[r²SCAN+rVV10] AcMnO3 [Pm-3m]: largest atomic magnetic moment = 3.37 μ_B, net magnetization = 0.76 T, modulus of the electron spin polarization P(EF) = 100 %, min(E_non-FM) − EFM = 31 meV per magnetic atom
[r²SCAN+rVV10] BaMnAsF [P4/nmm]: largest atomic magnetic moment = 3.99 μ_B, net magnetization = 0.00 T, min(E_non-FM) − EFM = -436 meV per magnetic atom [expt.: ordered moment 3.65 μB (tetragonal ZrCuSiAs-type, for Mn, 4 K, neutron powder diffraction)]
[r²SCAN+U] CaFeO(AsO4) [P2_12_12_1, orthorhombic]: largest atomic magnetic moment = 3.83 μ_B, net magnetization = 0.00 T, min(E_non-FM) − EFM = -82 meV per magnetic atom
[DFT-r2SCAN] YTaGe [P4/nmm, tetragonal]: largest atomic magnetic moment = 0.22 μ_B, net magnetization = 0.12 T, modulus of the electron spin polarization P(EF) = 31 %, min(E_non-FM) − EFM = 10 meV per magnetic atom
[DFT-r2SCAN] La2MnVO6 [P2_1/c, monoclinic]: largest atomic magnetic moment = 3.93 μ_B, net magnetization = 0.57 T, min(E_non-FM) − EFM = 1 meV per magnetic atom
[DFT-r2SCAN] VCu3Si8P12 [P1, triclinic]: largest atomic magnetic moment = 2.13 μ_B, net magnetization = 0.00 T, min(E_non-FM) − EFM = -58 meV per magnetic atom
[r²SCAN+U] BaYb2CoO5 [Pnma, orthorhombic] (remark: the magnetic order is undecided): largest atomic magnetic moment = 2.46 μ_B, net magnetization = 0.29 T
[DFT-r2SCAN] MnCo2Ga3 [P4/mmm, tetragonal]: largest atomic magnetic moment = 3.35 μ_B, net magnetization = 0.00 T, modulus of the electron spin polarization P(EF) = 0.00 %, min(E_non-FM) − EFM = -10 meV per magnetic atom
[DFT-r2SCAN] Sc4CuS2 [R-3m] (remark: the magnetic order is undecided): largest atomic magnetic moment = 0.12 μ_B, net magnetization = 0.02 T, modulus of the electron spin polarization P(EF) = 24 %, min(E_non-FM) − EFM = 2 meV per magnetic atom
[DFT-r2SCAN] PbTiS2 [R-3m, rhombohedral] (remark: the magnetic order is undecided): largest atomic magnetic moment = 0.40 μ_B, net magnetization = 0.07 T, modulus of the electron spin polarization P(EF) = 35 %, min(E_non-FM) − EFM = -1 meV per magnetic atom
[r²SCAN+rVV10] CeSi [Pnma, orthorhombic] (remark: the magnetic order is undecided): largest atomic magnetic moment = 1.03 μ_B, net magnetization = 0.00 T, modulus of the electron spin polarization P(EF) = 0.00 %, min(E_non-FM) − EFM = -3 meV per magnetic atom [expt.: saturation moment per atom 0.875 μB (orthorhombic FeB-type, single crystal)]
[r²SCAN+U] rhodonite (MnSiO3) (remark: the magnetic order is undecided): largest atomic magnetic moment = 4.26 μ_B, net magnetization = 0.20 T, min(E_non-FM) − EFM = -6 meV per magnetic atom